DFT results

With DFT-PBEsol, we obtain for NiCoFe2 (No. 123) (remark: doubtful: the cell is unstable against strain in DFT) an elastic constant C11 of 211.4 GPa, an elastic constant C12 of 240.2 GPa, an elastic constant C13 of 189.5 GPa, an elastic constant C33 of 255.9 GPa and an elastic constant C44 of 119.0 GPa.

Calculations on NbLiNaO2 (No. 156) (at 10 GPa) with DFT-PBE yield a change in volume of -12.04 %.

With DFT-PBEsol, we obtain for TaNbN2 (C2/m) (+3% biaxial strain in the (001) plane, other dimensions held) a density of states within about 0.2 eV of the Fermi level of 0.200 states/eV per atom, an energy relative to the unstrained cell of 44.31 meV/atom and a mean in-plane stress, positive in tension of 21.64 GPa.

With DFT-PBEsol, we obtain for fluorite-type BaCl2 a calculated smallest direct gap of 5.477 eV.

Calculations on Zr2HfPb3O9 (No. 156) with SevenNet-l3i5 (machine-learned potential) yield a volume of 15.1 Å³ per atom.

Calculations on TiGe3O8 (Immm) with DFT-PBEsol yield a calculated smallest direct gap of 1.588 eV.

Calculations on In2SbAs (Cm) (R3m order) with PBE+D3(BJ) (remark: doubtful: it includes the strain energy of another functional's geometry) yield an energy relative to the Cm order of 12.44 meV/atom.

With PET-OMat-S (machine-learned potential), we obtain for cubic Laves phase Pd2Eu a volume of 20.0 Å³ per atom.

With rev-vdW-DF2, we obtain for MgGeO2 (No. 36) an energy of formation of -1.91 eV per atom.

With DFT (LDA), we obtain for ordered ZnSe0.5Te0.5 (No. 160) a lowest optical phonon at the zone centre (negative if imaginary) of 43.28 cm⁻¹.

With DFT-PBEsol, we obtain for FeAsS (No. 14) (remark: doubtful) a hole mass (harmonic mean over directions) of 1.677 m_e.

With DFT-PBEsol, we obtain for TiPbO3 (No. 38) (remark: without LO-TO splitting) a top optical phonon of 577 cm⁻¹. Experimentally, TiPbO3 (tetragonal, P4mm) has a highest zone-centre phonon of 794 cm⁻¹ (single crystal, A1(LO3) mode, Raman).

With B3PW91, we obtain for Al4Te2SeS (P3m1) a calculated band gap of 1.97 eV.

With DFT-r2SCAN, we obtain for YNaCs2Cl6 (No. 123) (P4/mmm order with 33% unlike pairs) a volume of 31.7 Å³ per atom. Measurements on YNaCs2Cl6 (Fm-3m) find a volume of 30.97 Å³/atom (diffraction).

With DFT-r2SCAN, we obtain for gamma-TiH (P42/mmc) (-1.5% biaxial strain in the (001) plane) a density of states within about 0.2 eV of the Fermi level of 0.475 states/eV per atom and a mean Fermi velocity of 2.809 10⁵ m/s.

Calculations on an ultrathin sheet of SnSb2S2Te2 with DFT-PBEsol yield a lowest optical phonon at the zone centre (negative if imaginary) of 30.42 cm⁻¹.

Calculations on orthorhombic CrLuO3 with DFT-PBEsol (remark: not the ground state) yield a lowest optical phonon at the zone centre (negative if imaginary) of 71.45 cm⁻¹.

With PET-MAD-S 1.6 (machine-learned potential), we obtain for ordered Mg0.5Cd0.5S (No. 123) an energy of formation of -1.21 eV per atom.

Calculations on Hf3Si3N8 (P-6) with PET-OMat-S (machine-learned potential) yield a bulk modulus of 152 GPa.

With DFT-PBE, we obtain for Al2Pt (No. 139) (-3% biaxial strain in the (001) plane) a volume of 14.7 Å³ per atom. Experimentally, unstrained Al2Pt (Fm-3m) has a volume of 17.20 Å³/atom (diffraction).

With Stillinger-Weber (force field), we obtain for Cd5ZnSSe5 (Pm) (+2.4% uniaxial strain along [010]) a volume of 26.6 Å³ per atom.

With PET-OMat-S (machine-learned potential), we obtain for monoclinic ZrO2 (-2% biaxial strain in the (001) plane) an energy relative to the unstrained cell of 10.66 meV/atom and a mean in-plane stress, positive in tension of -7.241 GPa.

With DFT (LDA), we obtain for W3Ti3Sb2 (No. 155) (remark: doubtful: it includes the strain energy of another functional's geometry) an energy of formation of -0.20 eV per atom.

Calculations on HgCdPBr (No. 25) with vdW-DF-cx yield a volume of 29.3 Å³ per atom.